Calculated properties

MnSnTa2O8 (space group C2/m) / DFT-PBEsol (remark: doubtful) / directional harmonic mean hole mass ⟨1/mh*⟩⁻¹ 2.947 m₀
HfNbTi2Si4 (space group Pmmm) / DFT-PBE / volume 15.8 Å3/atom
TaNbO5 (space group Pmc21) / RPBE / conduction-band effective mass 0.78 m₀
zirconium disulphide, atomically thin sheet, in the SnS2 lattice / DFT (LDA) (remark: without LO-TO splitting) / highest Γ-point phonon frequency 343 1/cm
CoCu (space group P4/mmm) / DFT-PBEsol / magnetization M 0.83 μB per atom
LaCo2As2 (space group I4/mmm) / DFT-PBEsol / magnetization M 0.33 μB per atom [expt.: net moment = 0.176 μB/atom (with 1.98 Co atoms per formula unit, at 10 K, from the magnetisation in a field, on a polycrystal)]
Cu2InAlSe4 (space group I-4), +3% uniaxial strain along [100] / r2SCANh / calculated minimum direct band gap 1.313 eV
K5AuPAs (space group P63mc) / HSE06@PBE / calculated Eg 1.27 eV
TaNbSe5 (space group Pm) / DFT-PBEsol / N(E) within ~0.2 eV of EF 0.615 states/eV per atom
ZrTi3N4 (space group R-3m), +1.5% biaxial strain in the (0001) plane / DFT (LDA) / N(E) within ~0.2 eV of EF 0.417 states/eV per atom
ordered WS1.25Se0.75 (space group Pm), ordered Pm structure with 25% unlike-atom pairs / PET-OMat-S (machine-learned potential) (remark: doubtful: it includes the strain energy of another functional's geometry) / E_rel (reference: Pm ordering, 35% unlike pairs) -1.719 meV atom⁻¹
SrPbTi2O6 (space group P4/mmm), uniaxial strain ε = -3% along [001] / WC / calculated Eg 1.80 eV [expt.: Pb0.5Sr0.5TiO3 (alloy): optical gap = 3.55 eV (film)]
RuCoAl2 (space group P4/mmm), uniaxial strain ∥ [110]: +2%, transverse dimensions constant / PET-OMat-S (machine-learned potential) / strain energy 4.651 meV atom⁻¹ / stress along the uniaxial loading direction (positive for tension) 5.722 GPa
MgZn2O3 (space group P3m1) / DFT-PBEsol / volume 11.8 Å3/atom
rock-salt hafnium(III) nitride / CHGNet 0.3.0 (machine-learned potential) / modulus of rigidity (Hill average) 45.01 GPa / E_VRH 127.3 GPa / Poisson's ratio (Hill) 0.414 / speed of sound (longitudinal, polycrystalline) 4.738 km/s / polycrystalline transverse sound velocity 1.810 km/s / θD^el 269.8 K [expt.: shear modulus = 141 GPa (isotropic average), Young's modulus = 530 GPa (fcc), Poisson's ratio = 0.25 (cubic), Debye temperature = 421 K (B1, calorimetric, computed per mole of metal atoms, not per mole of all atoms, low-temperature specific heat)]
rhombohedral elemental bismuth (space group R-3m), +4.5% [1-100]/[0001] shear strain / DFT (r2SCAN) (remark: doubtful: the k-mesh, or the interpolation on it, may be too coarse) / N(E) within ~0.2 eV of EF 0.046 states/eV per atom
Y2Bi2NCl (space group P3m1) / r2SCAN+D3(BJ) / volume 24.5 Å3/atom
ordered Zr0.25Ti0.75O2 (space group P2/m) / DFT (r2SCAN) / calculated Eg 2.34 eV
Zn3SnTe4 (space group P4/mmm) / PET-OMAD-S (machine-learned potential) / bulk modulus B0 56 GPa
Pb2Pd (space group I4/mmm) / PBE+D3(BJ) (remark: doubtful: differences from other cells or methods may come from unequal k-meshes, smearings or other settings; without LO-TO splitting) / highest Γ-point phonon frequency 104 1/cm
InCu2 (space group P-3m1), in the AgCu2 lattice / DFT (r2SCAN) (remark: doubtful) / mean carrier speed at the Fermi energy 9.686 10⁵ m/s
K2Li2GeSe4 (space group Fddd) / DFT-PBE / density 3.229 g/cm^3 / mean NN distance 2.643 Å / lattice parameter along the a axis 6.655 Å / unit cell dimension b 13.85 Å / c-axis length 21.45 Å / Li-site bond length averaged over the 2 nearest neighbours 2.538 Å
KScHf2O6 (space group Amm2), at p = 10 GPa / DFT-PBEsol / calculated Eg 3.50 eV
Y2PTe2O (space group P-3m1) / DFT-PBEsol / N(E) within ~0.2 eV of EF 0.577 states/eV per atom